Simulation summary

[PET-OMat-S+D3(BJ) (machine-learned potential)] In₈Te₃Se₃S₂ [No. 156]: modulus of rigidity (Hill average) = 13.34 GPa, Young's modulus (Voigt–Reuss–Hill average) = 34.51 GPa, second-order elastic constant C11 = 58.05 GPa, second-order elastic constant C12 = 21.75 GPa, second-order elastic constant C13 = 14.25 GPa, second-order elastic constant C33 = 40.41 GPa
[DFT (LDA)] α-Bi: modulus of rigidity (Hill average) = 15.79 GPa, Young's modulus (Voigt–Reuss–Hill average) = 42.19 GPa, second-order elastic constant C11 = 85.21 GPa, second-order elastic constant C12 = 33.22 GPa, second-order elastic constant C13 = 29.41 GPa, second-order elastic constant C33 = 47.88 GPa [measured: shear modulus = 12 GPa (cast), Young's modulus = 33 GPa (rhomboedrisch), C11 = 63.7 GPa (single crystal, 295 K), C12 = 24.52 GPa (290 K, ultrasonic pulse echo overlap), C13 = 24.7 GPa (single crystal, ultrasonic pulse echo), C33 = 38.2 GPa (single crystal, 298 K, adiabatic)]
[DFT-r2SCAN] β-GaN: modulus of rigidity (Hill average) = 113.6 GPa, Young's modulus (Voigt–Reuss–Hill average) = 286.3 GPa, second-order elastic constant C11 = 286.1 GPa, second-order elastic constant C12 = 155.6 GPa, second-order elastic constant C44 = 164.6 GPa [measured: C11 = 285 GPa (4.7 K, picosecond acoustics); GaN (F-43m): Young's modulus = 293 GPa (film, Berkovich nanoindentation), C12 = 149 GPa (film, 515 nm, 295 K, surface Brillouin scattering), C44 = 157.7 GPa (film, 515 nm, 295 K, surface Brillouin scattering); GaN (P63mc): shear modulus = 118 GPa]
[PET-OMAD-S (machine-learned potential)] zirconium molybdenum nitride ZrMoN₂ [No. 123]: modulus of rigidity (Hill average) = 127.0 GPa, Young's modulus (Voigt–Reuss–Hill average) = 332.0 GPa, second-order elastic constant C11 = 448.0 GPa, second-order elastic constant C12 = 283.3 GPa, second-order elastic constant C13 = 126.6 GPa, second-order elastic constant C33 = 619.3 GPa
[EAM (force field)] TaW₇ intermetallic [No. 65]: modulus of rigidity (Hill average) = 142.6 GPa, Young's modulus (Voigt–Reuss–Hill average) = 367.9 GPa, Hill-averaged Poisson ratio = 0.290, longitudinal wave speed cL in a polycrystal = 5.046 km/s, shear sound speed (polycrystalline) = 2.742 km/s, Debye temperature ΘD from the average sound velocity = 360.9 K
[MACE-MPA-0 (machine-learned potential)] TiSn3S8 [R-3m]: modulus of rigidity (Hill average) = 26.60 GPa, Young's modulus (Voigt–Reuss–Hill average) = 67.39 GPa, second-order elastic constant C11 = 91.14 GPa, second-order elastic constant C12 = 30.48 GPa, second-order elastic constant C13 = 25.71 GPa, second-order elastic constant C33 = 88.07 GPa
[rev-vdW-DF2] 2H-SiC [P63mc], started as wurtzite: modulus of rigidity (Hill average) = 185.9 GPa, Young's modulus (Voigt–Reuss–Hill average) = 433.1 GPa, energy difference ΔE with respect to the P-6m2 phase = -526.1 meV atom⁻¹, Hill-averaged Poisson ratio = 0.165, Vickers hardness HV from an empirical formula = 28.07 GPa [measured: SiC (phase not stated): Poisson's ratio = 0.19 (bulk value), Knoop hardness = 2480 kgf/mm², or 24.32 GPa (single crystal); SiC (α, P63mc): shear modulus = 165 GPa, Young's modulus = 390 GPa (ceramic, sintered)]
[GFN1-xTB (tight binding)] osbornite (TiN): modulus of rigidity (Hill average) = 101.3 GPa, Young's modulus (Voigt–Reuss–Hill average) = 265.6 GPa, second-order elastic constant C11 = 369.1 GPa, second-order elastic constant C12 = 167.2 GPa, second-order elastic constant C44 = 101.5 GPa [measured: shear modulus = 210 GPa (polycrystal, 298 K), Young's modulus = 350 GPa, C11 = 625 GPa (cubic), C12 = 165 GPa (cubic), C44 = 163 GPa (cubic)]
[PET-OMat-S (machine-learned potential)] B2 PdAl: modulus of rigidity (Hill average) = 50.62 GPa, Young's modulus (Voigt–Reuss–Hill average) = 136.4 GPa, second-order elastic constant C11 = 183.6 GPa, second-order elastic constant C12 = 130.9 GPa, second-order elastic constant C44 = 78.29 GPa, Hill-averaged Poisson ratio = 0.347
[PET-OMat-S (machine-learned potential)] zirconium tungsten telluride ZrWTe₈ [No. 89]: modulus of rigidity (Hill average) = 16.60 GPa, Young's modulus (Voigt–Reuss–Hill average) = 40.76 GPa, second-order elastic constant C11 = 60.62 GPa, second-order elastic constant C12 = 13.12 GPa, second-order elastic constant C13 = 3.60 GPa, second-order elastic constant C33 = 62.86 GPa
[MACE-MPA-0 (machine-learned potential)] AgPb intermetallic [No. 221]: modulus of rigidity (Hill average) = 4.22 GPa, Young's modulus (Voigt–Reuss–Hill average) = 12.26 GPa, second-order elastic constant C11 = 45.71 GPa, second-order elastic constant C12 = 43.97 GPa, second-order elastic constant C44 = 10.25 GPa, Hill-averaged Poisson ratio = 0.454
[DFT-PBEsol] Si3Sb4 [P31c] (remark: doubtful): modulus of rigidity (Hill average) = 8.24 GPa, Young's modulus (Voigt–Reuss–Hill average) = 22.58 GPa, second-order elastic constant C11 = 37.33 GPa, second-order elastic constant C12 = 26.23 GPa, second-order elastic constant C13 = 17.53 GPa, second-order elastic constant C33 = 67.84 GPa
[DFT (LDA)] half-Heusler TiNiSn: modulus of rigidity (Hill average) = 80.58 GPa, Young's modulus (Voigt–Reuss–Hill average) = 206.7 GPa, second-order elastic constant C11 = 274.7 GPa, second-order elastic constant C12 = 100.0 GPa, second-order elastic constant C44 = 76.37 GPa [measured: shear modulus = 67.5 GPa (half-Heusler, isotropic polycrystal, printed as c44, RUS), Young's modulus = 171.6 GPa (half-Heusler, polycrystal, hot-pressed, RUS)]
[r2SCAN+D4] beta-H₂CdO₂: modulus of rigidity (Hill average) = 26.59 GPa, Young's modulus (Voigt–Reuss–Hill average) = 68.77 GPa, second-order elastic constant C11 = 122.8 GPa, second-order elastic constant C12 = 59.65 GPa, second-order elastic constant C13 = 28.16 GPa
[DFT-PBE] InBP2 [P-4m2]: modulus of rigidity (Hill average) = 55.03 GPa, Young's modulus (Voigt–Reuss–Hill average) = 137.8 GPa, second-order elastic constant C11 = 168.0 GPa, second-order elastic constant C12 = 33.06 GPa, second-order elastic constant C13 = 62.06 GPa, second-order elastic constant C33 = 191.3 GPa
[MACE-MPA-0 (machine-learned potential)] W₂TeO₉ [No. 65]: modulus of rigidity (Hill average) = 98.23 GPa, Young's modulus (Voigt–Reuss–Hill average) = 241.5 GPa
[GFN1-xTB (tight binding)] Al₄NP₃ [No. 160], cell parameters taken from Ga₄NP₃: modulus of rigidity (Hill average) = 32.19 GPa, Young's modulus (Voigt–Reuss–Hill average) = 81.59 GPa, second-order elastic constant C11 = 105.2 GPa, second-order elastic constant C12 = 42.50 GPa, second-order elastic constant C13 = 27.66 GPa, second-order elastic constant C33 = 120.0 GPa
[PET-OMat-S (machine-learned potential)] strontium molybdenum chromium oxide Sr₂MoCrO₆ [No. 123] (remark: not the ground state): modulus of rigidity (Hill average) = 87.89 GPa, Young's modulus (Voigt–Reuss–Hill average) = 221.0 GPa, second-order elastic constant C11 = 290.7 GPa, second-order elastic constant C12 = 72.10 GPa, second-order elastic constant C13 = 88.33 GPa, second-order elastic constant C33 = 288.5 GPa
[SevenNet-0 (machine-learned potential)] nickel vanadium nitride Ni₂V₂N [No. 123]: modulus of rigidity (Hill average) = 79.48 GPa, Young's modulus (Voigt–Reuss–Hill average) = 212.9 GPa, second-order elastic constant C11 = 464.4 GPa, second-order elastic constant C12 = 174.4 GPa, second-order elastic constant C13 = 109.7 GPa, second-order elastic constant C33 = 324.8 GPa
[SevenNet-l3i5 (machine-learned potential)] SnGeSb₂Te₅ [No. 1], P1 chemical order, 56% hetero-pairs: modulus of rigidity (Hill average) = 11.26 GPa, Young's modulus (Voigt–Reuss–Hill average) = 28.72 GPa, maximum phonon frequency at Γ (simulation cell) = 152.8 cm^-1, E − E(Cm ordering) = 0.175 meV atom⁻¹
[SevenNet-0 (machine-learned potential)] Ba4CaO5 [I4/mmm]: modulus of rigidity (Hill average) = 30.37 GPa, Young's modulus (Voigt–Reuss–Hill average) = 77.45 GPa, second-order elastic constant C11 = 103.6 GPa, second-order elastic constant C12 = 42.31 GPa, second-order elastic constant C13 = 34.99 GPa, second-order elastic constant C33 = 87.74 GPa
[PET-OMAD-S (machine-learned potential)] GaSb-I: modulus of rigidity (Hill average) = 26.31 GPa, Young's modulus (Voigt–Reuss–Hill average) = 66.75 GPa, second-order elastic constant C11 = 71.02 GPa, second-order elastic constant C12 = 36.55 GPa, second-order elastic constant C44 = 34.94 GPa, Hill-averaged Poisson ratio = 0.268 [measured: shear modulus = 34.2 GPa (isotropic average of measured elastic constants), Young's modulus = 85 GPa (polycrystal, 298 K), C11 = 88.5 GPa (ZnS type, single crystal, adiabatic), C12 = 40.23 GPa (cubic), C44 = 44.8 GPa (302 K, ultrasonic pulse-echo), Poisson's ratio = 0.31 (zincblende)]
[GFN1-xTB (tight binding)] SnSi₂Ge₃ [No. 8], ordered, space group Cm: modulus of rigidity (Hill average) = 32.22 GPa, Young's modulus (Voigt–Reuss–Hill average) = 84.10 GPa, maximum phonon frequency at Γ (simulation cell) = 350.2 cm^-1, E − E(Cc ordering) = 12.87 meV atom⁻¹, Hill-averaged Poisson ratio = 0.305, Vickers hardness HV from an empirical formula = 4.865 GPa
[MACE-MPA-0 (machine-learned potential)] titanium tantalum niobium nitride TiTaNb₅N₇ [No. 8]: modulus of rigidity (Hill average) = 79.17 GPa, Young's modulus (Voigt–Reuss–Hill average) = 217.9 GPa, Hill-averaged Poisson ratio = 0.376, longitudinal wave speed cL in a polycrystal = 6.767 km/s, shear sound speed (polycrystalline) = 3.018 km/s, Debye temperature ΘD from the average sound velocity = 458.6 K
[PET-OMat-S (machine-learned potential)] Hg₅ZnSSe₅ [No. 6]: modulus of rigidity (Hill average) = 15.70 GPa, Young's modulus (Voigt–Reuss–Hill average) = 42.04 GPa, Hill-averaged Poisson ratio = 0.339, longitudinal wave speed cL in a polycrystal = 2.995 km/s, shear sound speed (polycrystalline) = 1.479 km/s, Debye temperature ΘD from the average sound velocity = 161.2 K
[PET-OMat-S (machine-learned potential)] LiAlSn2P4 [I-4]: modulus of rigidity (Hill average) = 29.85 GPa, Young's modulus (Voigt–Reuss–Hill average) = 75.49 GPa, second-order elastic constant C11 = 77.78 GPa, second-order elastic constant C12 = 40.88 GPa, second-order elastic constant C13 = 39.84 GPa, second-order elastic constant C33 = 84.34 GPa
[rigid-ion Morse (force field)] MgZnSn2O6 [R3]: modulus of rigidity (Hill average) = 64.36 GPa, Young's modulus (Voigt–Reuss–Hill average) = 168.8 GPa, second-order elastic constant C11 = 288.2 GPa, second-order elastic constant C12 = 115.1 GPa, second-order elastic constant C13 = 81.45 GPa, second-order elastic constant C33 = 228.0 GPa
[SevenNet-0 (machine-learned potential)] CSi9 [I-4]: modulus of rigidity (Hill average) = 39.30 GPa, Young's modulus (Voigt–Reuss–Hill average) = 103.2 GPa, second-order elastic constant C11 = 137.7 GPa, second-order elastic constant C12 = 66.35 GPa, second-order elastic constant C13 = 72.01 GPa, second-order elastic constant C33 = 131.9 GPa
[DFT-PBEsol] InGaAsBi [No. 25], cell parameters taken from InGaAsSb: modulus of rigidity (Hill average) = 19.46 GPa, Young's modulus (Voigt–Reuss–Hill average) = 52.64 GPa, Hill-averaged Poisson ratio = 0.352, longitudinal wave speed cL in a polycrystal = 3.533 km/s, shear sound speed (polycrystalline) = 1.686 km/s, Debye temperature ΘD from the average sound velocity = 185.0 K
[DFT-PBEsol] zinc gallium indium oxide Zn₂GaIn₃O₈ [No. 166]: modulus of rigidity (Hill average) = 63.78 GPa, Young's modulus (Voigt–Reuss–Hill average) = 168.3 GPa, second-order elastic constant C11 = 246.9 GPa, second-order elastic constant C12 = 114.7 GPa, second-order elastic constant C13 = 103.5 GPa
[PET-MAD-S 1.6 (machine-learned potential)] OsSe2 [Pnnm]: modulus of rigidity (Hill average) = 106.5 GPa, Young's modulus (Voigt–Reuss–Hill average) = 263.2 GPa, Hill-averaged Poisson ratio = 0.236, longitudinal wave speed cL in a polycrystal = 5.449 km/s, shear sound speed (polycrystalline) = 3.204 km/s, Debye temperature ΘD from the average sound velocity = 399.2 K
[EAM (force field)] CuAl₅ intermetallic [No. 59]: modulus of rigidity (Hill average) = 39.23 GPa, Young's modulus (Voigt–Reuss–Hill average) = 106.2 GPa, Hill-averaged Poisson ratio = 0.353, longitudinal wave speed cL in a polycrystal = 6.811 km/s, shear sound speed (polycrystalline) = 3.246 km/s, Debye temperature ΘD from the average sound velocity = 443.2 K